Simulation summary

mBEEF run on Mn2RhB2 (Cmmm) finished: net spin moment = 1.33 Bohr magnetons per atom
r2SCAN+D3(BJ) run on orthorhombic SiSe₂, at 2 GPa (remark: doubtful: two programs disagree under rev-vdW-DF2) finished: b-axis length = 9.133 Å, dilatation ΔV/V = -10.43 %; vs measured: SiSe2 (Ibam): b = 9.669 Å (structure determination, on the paper's own axes)
PET-OMat-S (machine-learned potential) run on Sr2Au3Pb (R-3m), on the lattice of Sr2Au3Ge finished: lowest q = 0 optical phonon frequency ν_opt (minus sign if imaginary) = 33.59 cm^-1
PBEsol run on HgZn3SeTe3 (R3m), at 3 GPa (remark: without LO-TO splitting) finished: maximum zone-center phonon frequency (no LO-TO splitting) = 231 cm^-1
r2SCAN run on La2Zn3Al (Cm) finished: density of states within about 0.2 eV of the Fermi energy = 0.629 states/eV per atom, isotropically averaged Drude plasma energy = 3.228 eV, bulk resistivity × MFP, directional mean = 18.92 10⁻¹⁶ Ω m²
r2SCAN run on KAu2P2 (I4/mmm) finished: average volume per atom = 19.8 A^3/atom
r2SCAN run on rhombohedral ordered Mg₀.₈Zn₀.₂O (R3̄m), at 3 GPa finished: average volume per atom = 9.2 A^3/atom
HSE06 run on cubic MgHf₃P₄ (Pm3̄m) (remark: without LO-TO splitting) finished: maximum zone-center phonon frequency (no LO-TO splitting) = 343 cm^-1